Calculated properties

1. TiNbCu3Al3 in P4mm: BEEF-vdW V/N 14.9 Å^3/atom
2. Ge₂S₃ in C2/m: rVV10 (remark: doubtful: it relaxed to a cell whose proportions differ from the given one's by over 8%) V/N 20.2 Å^3/atom
3. CuLa in Cmcm: BEEF-vdW V/N 25.8 Å^3/atom
4. Cs₅F₄I in C2/m: AM05 V/N 34.1 Å^3/atom
5. InSr₃O in Pm3̄m: HSEsol V/N 27.5 Å^3/atom
6. Ag₂BeSiSe₄ in I4̄: LDA V/N 21.2 Å^3/atom
7. AlInP₂ in P4̄m2: GGA-PBEsol V/N 22.8 Å^3/atom
8. AgCaSb in F4̄3m: B1WC V/N 25.3 Å^3/atom; vs experiment: AgCaSb (Pnma): volume 24.75 Å³/atom (diffraction)
9. VSr₃PO₈ in R3m, under 10 GPa pressure: HSE06 V/N 12.3 Å^3/atom
10. CaHN in Ama2: r2SCAN+rVV10 V/N 10.9 Å^3/atom
11. zirconium diselenide in P2₁/m: MACE-MPA-0 (machine-learned potential) V/N 24.0 Å^3/atom
12. CO2 in P42/mnm: rVV10 (remark: doubtful: two programs disagree under rVV10) V/N 14.0 Å^3/atom; vs experiment: CO2 (Pa-3): volume 14.82 Å³/atom (150 K, diffraction)
13. boron antimonide in R3̄m: OFR2 V/N 18.4 Å^3/atom
14. GaAl₂CuLa in I4mm, under biaxial strain of +1.5% in the (001) plane: HSE06 V/N 19.8 Å^3/atom
15. Ca2Co3Au in R-3m: AM05 V/N 16.2 Å^3/atom
16. AgNb₂C in R3̄m: GAM V/N 15.3 Å^3/atom
17. MoTa₇ in Cmmm, under biaxial strain of -0.8% in the (010) plane: r²SCAN V/N 17.6 Å^3/atom
18. PtSrGe₃ in I4mm: HISS V/N 20.3 Å^3/atom
19. Cd2Fe3Si in R-3m, +1.6% biaxial strain in the (0001) plane: GGA-PBEsol V/N 14.0 Å^3/atom
20. AlGa₂InP₄ in I4̄: MS-B86bl V/N 21.9 Å^3/atom
21. LuLiC₂O₆ in R3̄, +1.6% [0001] uniaxial strain: r²SCAN V/N 10.5 Å^3/atom
22. Co₃Rh₃MoTi in P4̄m2: r²SCAN V/N 12.7 Å^3/atom
23. Li₂SiS₃ in Cmc2₁: PET-OMAD-S+D3(BJ) (machine-learned potential) V/N 18.3 Å^3/atom
24. Si₄C₃Ge in I4̄2m, +1% [110] uniaxial strain: PET-OMat-S (machine-learned potential) V/N 12.8 Å^3/atom
25. Al₂InLaN₄ in I4̄: MS1 V/N 13.9 Å^3/atom
26. Sn₅SSe₃Te in R3m: GGA-PBEsol V/N 26.6 Å^3/atom
27. GaInCu₂Se₄ in I4̄: LDA V/N 23.0 Å^3/atom
28. In₆Ir in P4/mmm, under 1 GPa pressure: r²SCAN V/N 23.7 Å^3/atom
29. Sn₂PbZnP₃Sb in P1, under biaxial strain of +0.5% in the (100) plane: GAM V/N 29.4 Å^3/atom
30. magnesium sesquicarbide in C2/m, under biaxial strain of +3% in the (100) plane: PET-MAD-S 1.6 (machine-learned potential) V/N 11.2 Å^3/atom
31. SrNiZnGa in R3m: HSE06 V/N 21.6 Å^3/atom
32. In₂Ba in Fd3̄m: GGA-PBEsol V/N 29.8 Å^3/atom